According to PET-OMAD-S (machine-learned potential), Ga₂CS [I-42d] ((100)-plane biaxial strain: -1.2%) has an average volume per atom of 15.4 Å³ per atom.
At the PBEsol level, BaAuGe [P-6m2] shows a bulk resistivity × MFP, basal plane of 12.38 10⁻¹⁶ Ω m² and a (ρλ)_c of 41.68 10⁻¹⁶ Ω m².
According to PBEsol, Hf₄Nb₃ [I4/mmm] has an average volume per atom of 19.6 Å³ per atom.
At the PBEsol level, anatase-type ZrO₂ (under an applied pressure of 4 GPa) shows an average volume per atom of 13.9 Å³ per atom. Measurements on ZrO2 (P21/c) at ambient pressure find a volume of 11.70 Å³/atom (diffraction).
At the r2SCAN level, Ta3Pt [Pm-3n] shows a formation energy from the elements of -0.46 eV atom⁻¹.
At the TPSS level, Au₃In₄ [Cmmm] (remark: doubtful: it includes the strain energy of another functional's geometry) shows a formation energy from the elements of -0.09 eV atom⁻¹.
At the PET-OMat-S (machine-learned potential) level, MgHgSeTe [P3m1] (remark: without LO-TO splitting) shows a highest-frequency Γ mode without LO–TO splitting of 275 cm⁻¹.
According to ωB97X, HgGa₂S₂Se₂ [C2] has a calculated E_gap of 6.41 eV.
According to LDA, Mg2Nb2O7 [C2/m] has an average volume per atom of 13.0 Å³ per atom.
According to PBEsol, InGa3P2Bi2 [Pm] has an average volume per atom of 26.4 Å³ per atom.
At the r2SCAN level, Ga₇NP₃Sb₃ [R3m] (lattice fixed to that of Ga₇NP₃As₃) shows an avg. NN distance rNN of 2.261 Å and a mean Sb-site bond distance (CN = 4) of 2.486 Å.
According to r²SCANh, B₅P₂AsSb₂ [R3m] has a calculated E_gap of 0.99 eV.
At the PBEsol level, RhCu₇ [Fm-3m] shows an average volume per atom of 11.7 Å³ per atom.
At the HSE06+D3(BJ) level, MgTl2Se4 [R-3m] (on the lattice of MgIn2Se4) shows a calculated direct band gap of 0.737 eV.
At the r²SCAN+rVV10 level, K₂ScSbTeS₃ [Pm] (remark: doubtful) shows a direction-averaged hole mass mh (harmonic mean) of 0.463 m_0.
At the PBEsol level, Cs₂Ga₂BrCl₅ [P1] ((001)-plane biaxial strain: +2%) shows a lattice parameter along the a axis of 6.310 Å, a unit cell dimension b of 7.367 Å, a cell length c of 8.329 Å, a density of 3.087 g/cm3, an avg. NN distance rNN of 2.516 Å and a smallest first-neighbour distance of cesium of 3.514 Å.
At the HSE06 level, SrRuTeO₆ [P312] (-2.4% axial strain in the [0001] direction) shows a net magnetization of 0.22 μB per atom.
According to LDA, RbCaCO3F [P-6m2] (on the lattice of RbSrCO3F) has a static relative permittivity of 10.6.
At the PBEsol level, MgGa₂Se₂Te₂ [C2] shows a transverse elastic wave velocity in the polycrystal of 1.884 km/s and an elastic Debye temperature θD of 205.2 K.
According to r2SCAN, RuPtO₄ [Cmmm] (under an applied pressure of 4 GPa) (remark: without LO-TO splitting) has a highest-frequency Γ mode without LO–TO splitting of 756 cm⁻¹.
According to PET-OMat-S (machine-learned potential), WMoSi₂C₄ [P3m1] (-1% axial strain in the [0001] direction) (remark: without LO-TO splitting) has a highest-frequency Γ mode without LO–TO splitting of 804 cm⁻¹.
According to r2SCAN, ordered InAs₀.₂₅Sb₀.₇₅ [P-4m2] has an elastic tensor component C44 of 29.84 GPa, a Poisson's ratio (Voigt–Reuss–Hill average) of 0.288, a HV (empirical estimate) of 3.463 GPa, a longitudinal sound velocity vl (polycrystalline) of 3.716 km/s, a transverse elastic wave velocity in the polycrystal of 2.029 km/s and an elastic Debye temperature θD of 209.0 K.
According to HSE12+SOC, ScGe₂SbSe₂S₃ [Cm] (remark: doubtful: the cell and its end members may not have kept one structure) has a ΔH_mix relative to ScGe₂SbSe₅ (Cm) and ScGe₂SbS₅ (Cm) of 7.870 meV/atom.
At the SevenNet-l3i5 (machine-learned potential) level, Ti₂PtNiAl₂ [P-6m2] shows a formation energy from the elements of -0.74 eV atom⁻¹.